Computed values

LDA predicts that MgCdSn2O6 (space group Pmn21) (biaxially strained by -1.5% in the (001) plane) has a calculated Eg (direct) of 1.506 eV.
GLLB-SC predicts that a 2D slab of aluminum chloride (AlCl3) has a calculated Eg (direct) of 9.215 eV.
Experiment gives GaP (P63mc) a band gap of 2.19 eV (nanostructure, film, 10 K, photoluminescence excitation). GW (G0W0 from PBEsol) predicts that wurtzite gallium phosphide (space group P63mc) (biaxially strained by -0.75% in the (0001) plane) has a calculated Eg (direct) of 2.136 eV.
PBEsol+D3 gives Cd2Zn6S7Se (space group P3m1) (+1.6% (0001) biaxial strain, out-of-plane dimension fixed) a calculated Eg (direct) of 1.429 eV.
PBEsol gives Ga2AsCl (space group Pmn21) (biaxially strained by +2% in the (001) plane) a calculated Eg (direct) of 0.719 eV.
PBEsol gives HfZrO4 (space group P-4m2) (+1% biaxial strain in the (001) plane) a calculated Eg (direct) of 4.106 eV.
Experiment gives Ga0.5In0.5P (alloy, F-43m) a band gap of 1.92 eV (298 K, totally disordered alloy, near 1:1 Ga:In). PBE predicts that CuAu-ordered InGaP2 (space group P-4m2) has a calculated Eg (direct) of 0.757 eV.
PBEsol gives SnSiO4 (space group P63mc) (remark: doubtful) a calculated Eg (direct) of 2.978 eV.
PBEsol predicts that InGa2AlO6 (space group Cm) has a calculated Eg (direct) of 1.924 eV.
r2SCAN predicts that BeSc2P2S (space group P-6m2) (at 6 GPa) has a calculated Eg (direct) of 1.226 eV.
GW (G0W0 from PBE) predicts that Si5Ge3 (space group P-43m) (under 0.5 GPa pressure) has a calculated Eg (direct) of 0.899 eV.
HSE06@PBE predicts that HfSnSi2O8 (space group I-4m2) (strained +4.5% in shear between [100] and [001]) has a calculated Eg (direct) of 4.397 eV.
GW (G0W0 from PBE) predicts that Ga3P2As (space group P3m1) has a calculated Eg (direct) of 1.809 eV.
PBEsol predicts that zirconium germanate (ZrGeO4) (space group I-4m2) (+3% (110) biaxial strain, out-of-plane dimension fixed) has a calculated Eg (direct) of 2.758 eV.
B3LYP predicts that Na2La2Zr3O10 (space group I4/mmm) (lattice parameters set to Na2La2Ti3O10 values) has a calculated Eg (direct) of 5.173 eV.
PBEsol predicts that GaIn2BN4 (space group Pm) has a calculated Eg (direct) of 0.424 eV.
HSE06 gives matlockite-type BaFCl a calculated Eg (direct) of 6.816 eV.
Measurements on ZnS (P63mc) find a band gap of 3.91 eV (2H, 2 K, gap at Gamma). PBE0@PBE predicts that hexagonal zinc sulfide (B4-type starting model) has a calculated Eg (direct) of 4.221 eV.
Measurements on C (diamond) at ambient pressure find a smallest direct gap of 7.3 eV (E0' transition). PBE gives carbon (C) (space group R-3) (under 2.5 GPa pressure) a calculated Eg (direct) of 4.723 eV.
SCAN gives TiSiC2 (space group P63mc) (+1.6% (11-20) biaxial strain, out-of-plane dimension fixed) a calculated Eg (direct) of 1.437 eV.
When LiI (Fm-3m) is measured, the band gap is 5.9 eV. rev-vdW-DF2 gives lithium iodide (LiI) (space group I4/mmm) a calculated Eg (direct) of 4.116 eV.
HSE06@PBE predicts that cubic perovskite cesium cadmium fluoride has a calculated Eg (direct) of 6.717 eV.
HSEsol gives LT-TiPtGe a calculated Eg (direct) of 2.499 eV.
r2SCAN predicts that Al2AsN (space group Cm) (biaxially strained by -0.5% in the (010) plane) has a calculated Eg (direct) of 0.534 eV.